Simulation summary

indium gallium antimonide (In2GaSb3) (space group Imm2, no. 44) by r2SCAN => energy of formation -0.23 eV per atom
AlGaNAs (space group P3m1, no. 156) by LDA => energy of formation -0.39 eV per atom
intermetallic AgCu2Sn (space group F-43m, no. 216) by revPBE => energy of formation 0.12 eV per atom
Pb3SSeTe (space group P3m1, no. 156) by LDA => energy of formation -0.57 eV per atom
ZrHfSiGeO8 (space group I-4m2, no. 119) by PBE (remark: doubtful: it includes the strain energy of another functional's geometry) => energy of formation -2.79 eV per atom
RuPdGe2 (space group P21) by PBE => energy of formation -0.32 eV per atom
cesium lanthanum molybdenum oxide (CsLaMoO5) (space group P4/nmm, no. 129) by PBEsol => energy of formation -2.65 eV per atom
ZrLaNO2 (space group Pmma, no. 51) by rSCAN (remark: doubtful: it includes the strain energy of another functional's geometry) => energy of formation -2.98 eV per atom
LuNiAl4 (space group Cmcm) by PBE => energy of formation -0.52 eV per atom
gallium antimonide (GaSb) (space group P4/mmm, no. 123) by rev-vdW-DF2 (remark: doubtful: it includes the strain energy of another functional's geometry) => energy of formation 0.12 eV per atom [measured: GaSb (F-43m): formation enthalpy = -41.9 kJ/mol, or -0.217 eV per atom]
Mo2W2Se5Te3 (space group P3m1) by LDA (remark: doubtful: it includes the strain energy of another functional's geometry) => energy of formation -0.41 eV per atom
WC-type NbN (space group P-6m2, no. 187) by RPBE => energy of formation -0.99 eV per atom [measured: NbN (phase not stated): formation enthalpy = -235.1 kJ/mol, or -1.218 eV/atom (298 K)]
La3BaP3S (space group P-6m2, no. 187) by PET-OMat-S (machine-learned potential) => energy of formation -1.43 eV per atom
Ge3Sn3N8 (space group Pm, no. 6) by PET-MAD-S 1.6 (machine-learned potential) => energy of formation 0.06 eV per atom
Fe2Ba2OS2F2 (space group I4/mmm, no. 139) by PBE (remark: doubtful: it includes the strain energy of another functional's geometry) => energy of formation -1.98 eV per atom
lithium tantalum niobium oxide (Li2TaNbO6) (space group Pmm2, no. 25) by PBEsol => energy of formation -2.65 eV per atom
copper aluminum vanadium oxide (Cu4AlVO6) (space group F222, no. 22) by LDA (remark: doubtful: it includes the strain energy of another functional's geometry) => energy of formation -1.62 eV per atom
Ti2ZrHfGe2Si6 (space group C2, no. 5) by AM05 (remark: doubtful: it includes the strain energy of another functional's geometry) => energy of formation -0.61 eV per atom
intermetallic TiNbMo4 (space group P2/m, no. 10) by LAK (remark: doubtful: it includes the strain energy of another functional's geometry) => energy of formation -0.07 eV per atom
TiCd2SiO6 (space group Fm-3m, no. 225) by r2SCAN (remark: doubtful: it includes the strain energy of another functional's geometry) => energy of formation -2.26 eV per atom
intermetallic TiCo2Al (space group P4/mmm, no. 123) by MACE-MPA-0 (machine-learned potential) => energy of formation -0.55 eV per atom [measured: TiCo2Al (Fm-3m): formation enthalpy = -220 kJ/mol (powder, 298 K, high-temperature direct synthesis calorimetry)]
Li3PTe4 (space group I-42m) by r2SCAN (remark: doubtful: it includes the strain energy of another functional's geometry) => energy of formation -0.57 eV per atom
Ni2Pt2GeSi3 (space group P4mm, no. 99) by optB86b-vdW (remark: doubtful: it includes the strain energy of another functional's geometry) => energy of formation -0.39 eV per atom
B3N2P (space group Amm2) by r²SCAN+rVV10 (remark: doubtful: it includes the strain energy of another functional's geometry) => energy of formation -0.37 eV per atom